Compound	Symmetry	Case	Theory	Remark	Result	lab value
InLu₃C₂F₄	Cm, no. 8	-	DFT-PBEsol	doubtful	hole mass (harmonic mean over directions) 0.670 m_e	-
RbF2	I4/mmm	+2% uniaxial strain along [100]	DFT-PBEsol	-	lowest optical phonon at the zone centre (negative if imaginary) 85.99 cm⁻¹	-
Co₂YP₂	I4/mmm, no. 139	-	vdW-DF-cx	doubtful: it includes the strain energy of another functional's geometry	formation energy -1.11 eV per atom	-
BaSr7Si16	Pm	-	MGGAC	-	calculated smallest direct gap 1.137 eV	-
Nb₂LaBaO₆	P4/mmm, no. 123	-	PBEsol+DMFT	-	largest lasting moment of a d shell in the paramagnet 0.278 μB; largest instantaneous moment of a d shell 1.547 μB; mass enhancement of the quasiparticles 1.254	-
CoBaAsO₆	P312, no. 149	-	DFT-HSE06	-	calculated band gap 2.12 eV	-
InTl₃P₂Sb₂	C2, no. 5	-	DFT-r2SCAN	-	volume 31.7 Å³ per atom	-
In₃AlO₄F₄	P3m1, no. 156	-	DFT (LDA)	-	formation energy -2.42 eV per atom	-
FeNb₂	P3̄m1, no. 164	-	DFT-HSE06	-	bulk modulus 208 GPa	-
Zn₃CdSeS₂Te	Cm, no. 8	-	r²SCAN+rVV10	doubtful: it includes the strain energy of another functional's geometry	formation energy -0.72 eV per atom	-
MgBaSi₃	I4̄m2, no. 119	-	DFT-PBEsol	without LO-TO splitting	highest zone-center phonon frequency 333 cm⁻¹	-
MoTiCAs	P6₃mc, no. 186	-	PET-MAD-S 1.6 (machine-learned potential)	-	lowest optical phonon at the zone centre (negative if imaginary) 93.53 cm⁻¹	-
Al₇Co	P2/m, no. 10	-	DFT-r2SCAN	-	density of states within about 0.2 eV of the Fermi level 0.434 states/eV per atom	-
Zn₂AgCu	Fm3̄m, no. 225	-	DFT-PBEsol	-	lowest optical phonon at the zone centre (negative if imaginary) 122.3 cm⁻¹	-
InAgMg₂Se₄	Cm, no. 8	-	PET-MAD-S 1.6 (machine-learned potential)	-	formation energy -0.98 eV per atom	-
CsKBi2O4	C2	-	DFT-r2SCAN	-	volume 22.4 Å³ per atom	-
AgNb₂C	R3̄m, no. 166	-	DFT-r2SCAN	-	formation energy -0.30 eV per atom	-
GaKSe₂	C2/c, no. 15	under biaxial strain of +0.8% in the (001) plane	r²SCANh	-	calculated smallest direct gap 3.525 eV	-
NaCl-type SrO	-	-	DFT-PBEsol	-	volume 16.9 Å³ per atom	volume = 14.99 Å³/atom (diffraction)
LiLuSSe	R3̄m, no. 166	-	PET-OMAD-S (machine-learned potential)	-	formation energy -1.54 eV per atom	-
AlPd₂	Cmc2₁, no. 36	lattice fixed to that of Au₂Al	DFT-r2SCAN	-	density of states within about 0.2 eV of the Fermi level 0.343 states/eV per atom	-
CaCs₂GeCl₆	Fm3̄m, no. 225	-	PET-MAD-S 1.6 (machine-learned potential)	-	longitudinal speed of sound in a polycrystal 3.924 km/s; transverse speed of sound in a polycrystal 2.226 km/s; elastic Debye temperature 235.0 K	-
Sn₆STe₅	P3̄m1, no. 164	2 GPa	DFT-HSE06	-	volume 29.4 Å³ per atom	-
Zn2CdHgS3Se	Pm	-2.4% biaxial strain in the (001) plane	DFT-PBEsol	-	calculated smallest direct gap 0.489 eV	-